| crystal | symmetry | case | theory | result | experimental value |
|---|---|---|---|---|---|
| La₃FeAl₂O₉ | P3̄m1, no. 164 | - | GGA-PBEsol | length of lattice vector a 5.390 angstrom; unit cell dimension c 6.609 angstrom | - |
| Hg₇Se₂Te₅ | Cm, no. 8 | P_Se (site 1 of 2), substitution level 1/6 | r²SCAN | length of lattice vector a 7.874 angstrom; b-axis lattice constant 4.544 angstrom; unit cell dimension c 26.30 angstrom; average distance from the dopant site to its 4 nearest neighbors 2.493 angstrom; relative change in volume per atom -1.011 % | - |
| ErNi2Ge2 | I4/mmm | - | GGA-PBEsol | length of lattice vector a 3.995 angstrom; unit cell dimension c 9.799 angstrom; density 9.128 g cm⁻³; average nearest-neighbor distance 2.479 angstrom; minimum interatomic distance 2.325 angstrom | a = 4.019, c = 9.764 Å (powder XRD) |
| Ti₅Se₄ | I4/m, no. 87 | Te_Se, substitution level 1/12 | r²SCAN | length of lattice vector a 9.729 angstrom; unit cell dimension c 3.516 angstrom; average distance from the dopant site to its 6 nearest neighbors 2.764 angstrom; relative change in volume per atom 1.553 % | - |